DFT results

GW (G0W0@HSE06) run on Zn3InAlS6 in R3, on the lattice of Zn3InAlSe6 finished: calculated band-gap energy = 3.30 eV
r²SCAN run on InPd5 in Cmmm, #65, +2.4% shear strain between [010] and [100] finished: density of states N(E) averaged over approximately EF ± 0.2 eV = 0.841 states/eV per atom, energy difference ΔE with respect to the unstrained lattice = 2.267 meV atom⁻¹, tangential stress = 1.922 GPa
vdW-DF-C09 run on CuCo6Ti5 in Immm, #71, +3% uniaxial strain along [001] finished: density of states N(E) averaged over approximately EF ± 0.4 eV = 0.942 states/eV per atom
PBEsol run on CuGeF6 in P-31c, #163 finished: largest local spin magnetic moment μ_spin = 0.775 μ_B
HSE03 run on O'3-NaNiO2 in C2/m, +1.5% biaxial strain in the (001) plane finished: magnetic moment per atom = 0.25 μB/atom
BEEF-vdW run on Ga4InHgS8 in P-42m, #111, on the lattice of HgInGa4Se8 finished: density of states N(E) averaged over approximately EF ± 0.4 eV = 0.244 states/eV per atom
r2SCAN+D3(BJ) run on WSSe in P-6m2, +0.5% biaxial strain in the (0001) plane finished: hole effective mass mh* harmonically averaged over directions = 0.692 m_0, energy difference ΔE with respect to the unstrained lattice = 0.779 meV atom⁻¹, direction-averaged in-plane stress σip (positive for tension) = 1.361 GPa
PBEsol+SOC run on CoCuIn in I4mm, at 8 GPa finished: density of states N(E) averaged over approximately EF ± 0.2 eV = 0.638 states/eV per atom
r2SCAN-L run on Ag2Pd5As in I4/mmm, #139, -2.25% biaxial strain in the (110) plane finished: density of states N(E) averaged over approximately EF ± 0.2 eV = 0.479 states/eV per atom
LDA run on strontium thioaluminate (SrAl2S4) in I422, #97 finished: calculated band-gap energy = 3.64 eV
GW (G0W0@HSE06) run on CrSBr in Pmmn finished: calculated band-gap energy = 2.77 eV [lab value: band gap 1.54 eV (FeOCl-type layered, scanning tunnelling spectroscopy)]
PET-MAD-S 1.6 (machine-learned potential) run on Ga2Y3Mg in P4/mmm, #123 finished: mean atomic volume = 24.3 A^3/atom